Simulation summary

Within DFT (PBEsol), neutral antisite tin on the palladium sublattice (next to 1 In, 4 Mn and 3 Sn) in Mn2Pd4InSn (space group R-3m, rhombohedral) (relative to the pure elements, supercell of 32 atoms) is found to have a defect formation energy of 2.03 eV.
A (001)-oriented film of TiPdP (~11 Å thick, indexed on the ordered crystal's axes, outermost Ti replaced by Zr) was studied in HSE06 hybrid DFT, where its density of states within about 0.2 eV of the Fermi level equals 0.515 states/eV per atom.
Within DFT-LDA, a (100) slab of Cs2PbCl2Br2 (space group I4/mmm, tetragonal) (8.4 Å thick film) (remark: doubtful: it includes the strain energy of another functional's geometry) is found to have a surface energy of 0.19 J/m².
Within r2SCAN+rVV10, a freestanding sheet of MnAsS4 (space group C2/m, monoclinic) (number of layers: 2) is found to have a work function of 5.71 eV.
A (110) slab of TiIrCuAl (space group F-43m, cubic) (8.5 Å thick film) was studied in HISS+SOC, where its work function equals 4.37 eV.
Within DFT (PBEsol), a neutral silicon interstitial in ordered Ge2.75Si0.25C (space group Pm, monoclinic) (relative to the pure elements, supercell of 48 atoms) (remark: doubtful) is found to have a defect formation energy of 2.55 eV.
Within DFT (PBEsol), the (010) surface of Pd3Au4Cu (space group C2/m) (10.0 Å film) is found to have a surface energy of 1.56 J/m².
Within DFT (PBEsol), SrGaP2O8 (space group C2/m, monoclinic) is found to have a density of states within about 0.4 eV of the Fermi level of 0.630 states/eV per atom.
Within HSE06 hybrid DFT, a (10-10) slab of Ti2CSb (space group P63/mmc, hexagonal) (5.6 Å thick film) is found to have a work function of 3.19 eV.
Within optB88-vdW, a (100) slab of BaNiGe (space group Pnma, orthorhombic) (11.7 Å thick film) is found to have a density of states within about 0.2 eV of the Fermi level of 0.796 states/eV per atom.
Within optPBE-vdW, a (010) slab of Al2BAs3 (space group Imm2, orthorhombic) (11.4 Å thick film) is found to have an ionization potential of 4.79 eV.
VS2 (vanadium disulfide) (space group R3m, rhombohedral) was studied in PBEsol+DMFT, where its largest lasting moment of a d shell in the paramagnet equals 0.459 μB, its largest instantaneous moment of a d shell equals 1.803 μB and its mass enhancement of the quasiparticles equals 1.483.
Within HSE06 hybrid DFT, NaAlSe2 (space group C2/m, monoclinic) is found to have a volume of 31.3 Å³ per atom. When NaAlSe2 (C2/c) is measured, the volume is 24.88 Å³/atom (diffraction).
A (010) slab of Au3Ag2CuIn2 (space group Cm, monoclinic) (7.5 Å thick film) was studied in HSE06 hybrid DFT, where its work function equals 4.27 eV.
Within HSE06 hybrid DFT, a (10-10) slab of RbAgF2 (space group R-3m, rhombohedral) (7.1 Å thick film) is found to have an ionization potential of 6.19 eV.
Lead incorporated on the arsenic sublattice in Cs2RbAsF6 (space group Fm-3m, cubic) (1 in every 4 substituted) was studied in HSE06 hybrid DFT, where its computed widest gap near the Fermi level equals 3.546 eV, its computed gap between filled and empty levels equals 1.263 eV, its net spin moment of the cell equals 1 μB and its largest spin moment on one atom equals 0.253 μB.
Cadmium incorporated on the gallium sublattice in Ga3VO7 (space group R3m, rhombohedral) (1 in every 9 substituted) was studied in DFT (PBEsol), where its substitution energy equals 3.89 eV.
PtNi6Zn2 (space group C2/m, monoclinic) was studied in HISS, where its computed band gap equals 0.00 eV.
Hf2N2Se (space group P63/mmc, hexagonal) was studied in r2SCAN+D3(BJ)-ATM, where its hole mass (harmonic mean over directions) equals 0.421 m_e.
Within HSE06 hybrid DFT, iodine incorporated on the sulfur sublattice (next to 3 Nb) in NbMoS2Se2 (space group Imm2, orthorhombic) (I doping level: 25%) is found to have a density of states within about 0.4 eV of the Fermi level of 0.210 states/eV per atom.
A freestanding sheet of AgS2 (space group Fmmm, orthorhombic) (1-layer slab) was studied in rVV10, where its ionization potential equals 5.69 eV.
Within r2SCAN+SOC, a neutral vacant iridium site (site 3 of 5) in ScHf3Ir12 (space group P4/mmm, tetragonal) (32-atom simulation cell) is found to have a density of states within about 0.4 eV of the Fermi level of 0.801 states/eV per atom.
Within DFT (PBEsol), tantalum incorporated on the hafnium sublattice in HfCrSi (space group Pnma, orthorhombic) (1 in every 8 substituted) is found to have a density of states within about 0.4 eV of the Fermi level of 0.743 states/eV per atom.
Within BEEF-vdW, gallium incorporated on the zinc sublattice (site 1 of 3) in ordered Hg0.5Zn0.5S0.5Se0.5 (space group Pm, monoclinic) (1 in every 6 substituted) is found to have a computed gap between filled and empty levels of 0.000 eV.
Pd3Tl2Se2 (space group R-3m, rhombohedral) was studied in r2SCAN meta-GGA, where its lattice constant a equals 5.848 Å and its lattice constant c equals 15.07 Å. Experimentally, Pd3Tl2Se2 (R-3m) has a = 5.774, c = 14.781 Å (diffraction).
Mn5Ge (space group Cmmm, orthorhombic) was studied in MACE-MPA-0 (machine-learned potential) (remark: doubtful: it relaxed to a cell whose proportions differ from the given one's by over 8%), where its volume equals 11.5 Å³ per atom.
Within r2SCAN meta-GGA, the (100) surface of IrSi (space group P21/c) (8.4 Å film) is found to have a density of states within about 0.2 eV of the Fermi level of 0.428 states/eV per atom.
A (110) slab of MnFe5Ni4 (space group P4mm, tetragonal) (5.2 Å thick film) was studied in DFT (PBEsol), where its net moment equals 2.02 μB per atom.
S substituting for O in Mg2GeO4 (space group Fd-3m) (1 in 32) was studied in DFT-LDA, where its computed widest gap near the Fermi level equals 2.233 eV and its computed gap between filled and empty levels equals 2.233 eV. Experiment gives Mg2GeO4 (spinel, Fd-3m) an optical gap of 5.1 eV (film, spectroscopic ellipsometry).
Within HSE06 hybrid DFT, the (110) surface of Mg4TiPt5 (space group P4/mmm) (6.2 Å film) is found to have a density of states within about 0.2 eV of the Fermi level of 0.364 states/eV per atom.
Within PBEsol+DMFT, Mo2P (dimolybdenum phosphide) (space group I4/mcm, tetragonal) is found to have a largest lasting moment of a d shell in the paramagnet of 0.125 μB, a largest instantaneous moment of a d shell of 1.758 μB and a mass enhancement of the quasiparticles of 1.126.
Within HSEsol, a (110) slab of fergusonite gadolinium tantalate (space group C2/c, monoclinic) (14.4 Å thick film) is found to have an ionization potential of 6.24 eV.